Calculated properties

Mo3Se2S4, two-dimensional (2D) nanosheet; HSE06; electron affinity 4.03 eV
monoclinic Ni3PtGeSi3 (Pm, no. 6); PBEsol (remark: doubtful: it includes the strain energy of another functional's geometry); energy of formation -0.54 eV/atom
trigonal Hf2ZrC3 (P-3m1, no. 164), neutral C self-interstitial (C(i)), simulation box of 24 atoms; PBE; density of states within about 0.4 eV of the Fermi level 0.172 states/eV per atom
Mg2AgCuAs2 (P-4m2); AM05; density of states within about 0.4 eV of the Fermi level 0.094 states/eV per atom
trigonal Hf2SSe2Te (P3m1, no. 156), substitutional Cl on the S site (Cl(S)), (0001) biaxial strain ε∥ = +1.2% (ordered-cell indexing), 1 of 4 sublattice sites; PET-OMAD-S (machine-learned potential) (remark: doubtful: it includes the strain energy of another functional's geometry); substitution energy 0.04 eV
orthorhombic TiMoSi2 (100) (Pmn21, no. 31), thickness t = 7.9 Å; PBE; surface energy 1.92 J/m2
tetragonal La2Ni2In (100) (P4/mbm, no. 127), thickness t = 11.3 Å; PET-OMat-S (machine-learned potential); surface energy 0.95 J/m2
Na2Li2TaNb3O12 (R3); PBE (remark: doubtful: it includes the strain energy of another functional's geometry); energy of mixing from NaLiNb2O6 and NaLiTa2O6 in the R3 structure 1.423 meV/atom
trigonal AlB3N4 (11-20) (P3m1, no. 156), thickness t = 6.8 Å; LAK; ionization energy 5.58 eV
rhombohedral Si5Ge3Sn2 (R3m, no. 160), substitutional As on the Ge site (As(Ge)) (next to 1 Si and 3 Sn), 16.7% As doping; PBE; lattice constant a 4.084 Å; lattice constant c 50.52 Å; mean distance from the doped site to its 4 nearest neighbours 2.619 Å; change in volume per atom 0.460 %
orthorhombic NbPSe (001) (Immm, no. 71), thickness t = 6.2 Å; PBEsol; surface energy 1.24 J/m2
clinoenstatite-type MgGeO3 (001), thickness t = 10.3 Å; PBE; calculated band gap 2.14 eV; vs measured: bulk MgGeO3 (Pbca): optical gap 5.68 eV (polycrystal, 295 K, diffuse reflectance)